Simulation summary

[r²SCAN+rVV10] SiC [Pbam]: formation energy = -0.3 eV atom⁻¹; vs expt.: SiC (phase not stated): formation enthalpy -65.3 kJ/mol, or -0.338 eV/atom (298 K)
[r2SCAN] Co2FeN3 [Imm2], (010) facet (remark: on (010), with the saddle 0.36 eV below the gas): activation barrier Ea for dissociative adsorption of H2O(g) calculated with the r2SCAN functional = 0.00 eV
[r2SCAN] Ba2LaIn4B4N4 [Fmm2]: magnetic moment per atom = 0.0 μ_B/atom
[band alignment in G0W0 (on r²SCAN's bands)] MgMoS4 [C2/m], (001) surface: IP (G0W0, most stable surface) = 7.31 eV, electron affinity χ at the G_0W_0 level = 5.37 eV
[r2SCAN] La2SnO5 [Pnma]: calculated E_gap = 3.5 eV
[r2SCAN] NbCoGa5 [P4/mmm]: average volume per atom = 15 Å³ per atom
[r2SCAN] TaPt [P4/nmm], (001) facet: workfunction = 5.2 eV
[r²SCANh] Ca7Ta16TeO48 [I-42m]: formation energy = -3.1 eV atom⁻¹
[r2SCAN] BaFeO2 [P4/mmm]: shear elastic modulus = 60 GPa, Young's modulus E = 152 GPa
[HSE06] CaScAl3O7 [P2_1/c]: formation energy = -3.2 eV atom⁻¹
[r²SCAN+U] Cu3Ni2TaO6 [C2/m]: highest magnetic moment on any atom = 1.68 μB, magnetisation μ0M = 0.00 T, lowest energy among non-FM spin configurations, referenced to FM = -1 meV per magnetic atom
[r2SCAN] Ti5S4 [I4/m]: mass per unit volume = 4.12 g/cm3, energy above the convex hull of competing phases = 84 meV per atom, cohesive energy (E_coh) = 5.32 eV atom⁻¹, DOS(EF) = 0.82 per eV per atom
[r2SCAN] spinel CuNi2S4, (310) facet: workfunction = 5.5 eV
[r2SCAN] Y5Ge3C [P63/mcm], (11-22) surface: workfunction = 3.5 eV
[r2SCAN] BaRuO3 [P3]: formation energy = -2.0 eV atom⁻¹
[r2SCAN] ordered Hf0.5Zr0.5O2 [P2_12_12_1]: calculated smallest valence-to-conduction band separation at the same k-point = 4.66 eV
[the study of a defect (r²SCAN, against HSE06's band edges)] ordered CdSe0.2S0.8 [I4/m], Cl(S) center: defect formation energy E_f (EF at midgap, most favorable chemical potentials) = -1.00 eV
[r2SCAN] NbCuAg [P4/nmm]: magnetic moment per atom = 0.0 μ_B/atom
[r2SCAN] Co4GeB [Pnma], (001) surface (remark: on (001), next to Co): activation barrier Ea for NH3(ads) dissociation calculated with the r2SCAN functional = 1.23 eV, activation barrier Ea for dissociative adsorption of NH3(g) calculated with the r2SCAN functional = 0.33 eV, adsorption energy ΔE_ads of NH3 dissociated into neighboring fragments, calculated with r2SCAN = -1.12 eV, transition-state energy ETS for dissociative adsorption of NH3 (r²SCAN) = 0.33 eV
[r²SCAN+rVV10] 1T-TiTe2 [P-3m1]: average volume per atom = 27 Å³ per atom; vs expt.: volume 26.76 Å³/atom (diffraction)
[the study of adsorption in the RPA (on RPBE's orbitals and structures)] Pt2Ge [I4/mmm], (001) facet: ΔE_RPA(top − best non-top site) for CO = 0.29 eV, RPA site energy difference for adsorbed H (atop minus most favorable other site) = 0.26 eV
[r2SCAN] BaTiN2 [Pbca], (011) surface (remark: perhaps lowered by a distortion): surface energy γ = 1.3 J/m^2
[r2SCAN] Ru3B [P6322]: magnetic moment per atom = 0.0 μ_B/atom
[r²SCAN+rVV10] Ge4Se3S [R-3m]: compression modulus = 33 GPa
[r2SCAN] TaMoC2 [P6_3/mmc]: average volume per atom = 11 Å³ per atom
[r2SCAN] Co3NiCu8 [P3m1]: mass per unit volume = 9.21 g/cm3, energy above the convex hull of competing phases = 39 meV per atom, cohesive energy (E_coh) = 4.13 eV atom⁻¹, DOS(EF) = 0.50 per eV per atom
[r2SCAN] Mo2N3 [P63/mcm]: compression modulus = 329 GPa
[r2SCAN] Nb11VSi11B [Imm2]: mass per unit volume = 6.49 g/cm3, energy above the convex hull of competing phases = 86 meV per atom, cohesive energy (E_coh) = 6.11 eV atom⁻¹, DOS(EF) = 0.51 per eV per atom
[r²SCAN+rVV10] Sr3GaSb3 [P2_1/c], (110) facet: surface energy γ = 0.6 J/m^2
[r2SCAN] AlNbN2 [P6_3/mmc]: compression modulus = 307 GPa
[LDA] Y5Si4 [Pnma], (101) facet: surface energy γ = 1.4 J/m^2
[the study of a defect (r²SCAN, along one configuration coordinate)] hexagonal ZnS, P(S) center: room-temperature spectral width of the acceptor emission = 0.28 eV, defect electron-phonon coupling strength (Huang-Rhys S) = 7.5